Simulation summary

Calculations on Sr2FeInO5 [Cmc21] with r2SCAN+U yield a maximum sphere-projected spin moment of 3.72 μ_B and an energy of the lowest competing magnetic order relative to the lowest altermagnetic order of -83 meV per magnetic atom.
With r²SCAN, we obtain for TiCoRhGa [F4̄3m, #216] a maximum sphere-projected spin moment of 1.42 μ_B.
With r2SCAN+U+rVV10, we obtain for Cr₂BrCl₃ [Pm, #6] a maximum sphere-projected spin moment of 3.45 μ_B.
Calculations on CaFeRhGe2 [I-4m2] with r²SCAN yield a maximum sphere-projected spin moment of 2.69 μ_B.
With r2SCAN+U, we obtain for FeSb₂O₄ [P4₂/m, #84] a maximum sphere-projected spin moment of 3.43 μ_B and an energy of the lowest competing magnetic order relative to the lowest altermagnetic order of -1.2 meV per magnetic atom. As measured, FeSb2O4 (P42/mbc) has an ordered moment of 3.8 μB (for Fe, roughly, at 4.2 K, by neutron diffraction, on a powder).
Calculations on Co5RhIr6 [Immm] with r²SCAN yield a maximum sphere-projected spin moment of 2.14 μ_B.
Calculations on Y2Ru3Si [R-3m] with r²SCAN yield a maximum sphere-projected spin moment of 0.54 μ_B.
With r²SCAN, we obtain for Sc8MnZn2 [C2/m] a maximum sphere-projected spin moment of 3.57 μ_B.
With r2SCAN+U, we obtain for LaCuF₅ [C2/c, #15] a maximum sphere-projected spin moment of 0.81 μ_B, a mean spin splitting ⟨ΔE_s⟩ of the filled bands (topmost 1 eV) of 0.016 eV, a mean spin-splitting energy over the first 1 eV of the unoccupied bands of 0.006 eV and an energy of the lowest competing magnetic order relative to the lowest altermagnetic order of 0.0 meV per magnetic atom.
With r²SCAN, we obtain for CaFe₂Ge₃ [Cmcm, #63] a maximum sphere-projected spin moment of 2.28 μ_B and an energy of the lowest competing magnetic order relative to the lowest altermagnetic order of -287 meV per magnetic atom.
With r²SCAN, we obtain for Cr2PdPt9 [P4/mmm] a maximum sphere-projected spin moment of 3.13 μ_B.
With r²SCAN, we obtain for LaFe₂Al [Pmma, #51] a maximum sphere-projected spin moment of 2.59 μ_B and an energy of the lowest competing magnetic order relative to the lowest altermagnetic order of -247 meV per magnetic atom.